{"compound": "PI3", "space_group": "R-3, rhombohedral", "method": "PBE+D3", "mean atomic volume [Å³/atom]": 40.1}
{"compound": "bcc Ta", "method": "r2SCAN", "elastic stiffness c44 [GPa]": 73.66, "experimental value": "C44 = 82.3 GPa (single crystal, resonant ultrasound spectroscopy)"}
{"compound": "BaSb2", "space_group": "Pa-3, cubic", "method": "SCAN", "remark": "doubtful: it includes the strain energy of another functional's geometry", "E_f [eV/atom]": -0.26}
{"compound": "KScN2I2", "space_group": "P4/mbm, tetragonal", "method": "optB86b-vdW", "DOS near EF (about ±0.4 eV) [states/eV per atom]": 0.385}